First-principles data

Task: estimate the DFT-PBEsol result for MgZnO2 (C2).
Answer: unit-cell parameter a 4.574 Å, lattice parameter b 13.60 Å and unit cell dimension c 4.574 Å

Task: estimate the DFT-PBE result for In4GaP5 (R3m).
Answer: unit-cell parameter a 4.152 Å, unit cell dimension c 50.92 Å, crystal density 4.481 g/cm³, mean NN distance 2.518 Å and shortest interatomic distance d_min 2.385 Å

Q: What does DFT-PBEsol give for Ga3Te4 (I41/amd)?
A: The unit-cell parameter a is 8.222 Å and the unit cell dimension c is 11.66 Å.

Task: estimate the DFT-PBE result for low cristobalite (SiO2).
Answer: unit-cell parameter a 5.075 Å, unit cell dimension c 7.075 Å, crystal density 2.190 g/cm³, mean NN distance 1.636 Å and shortest interatomic distance d_min 1.636 Å
Experiment gives it a = 4.978, c = 6.948 Å (α-cristobalite) and a density of 2.3 g/cm³ (cristobalite, listed as specific gravity).

Q: What does DFT-PBEsol give for Fe3Al (Fm-3m)?
A: The unit-cell parameter a is 5.685 Å.
Measurements on it find a = 5.79 Å (295 K, room-temperature experimental value quoted from earlier work).

Task: estimate the DFT-PBE result for Si incorporated on the B sublattice in BN (I-4m2) (25% Si-doped, under -2% (001) epitaxial strain).
Answer: unit-cell parameter a 2.511 Å, unit cell dimension c 3.946 Å, avg. dopant–NN distance (4 neighbors) 1.709 Å and per-atom volume change ΔV/V_0 7.998 %

Q: What does DFT-PBEsol give for Ti incorporated on the Sc sublattice in ScAlO3 (R32) (sublattice concentration 1/8)?
A: The unit-cell parameter a is 5.061 Å, the unit cell dimension c is 13.51 Å, the avg. dopant–NN distance (6 neighbors) is 2.044 Å and the per-atom volume change ΔV/V_0 is -0.715 %.

Task: estimate the DFT-PBEsol result for Al incorporated on the Ge sublattice in SnGe2SiO8 (C2) (sublattice concentration 1/4).
Answer: unit-cell parameter a 7.128 Å, lattice parameter b 7.135 Å, unit cell dimension c 7.374 Å, avg. dopant–NN distance (4 neighbors) 1.751 Å and per-atom volume change ΔV/V_0 2.346 %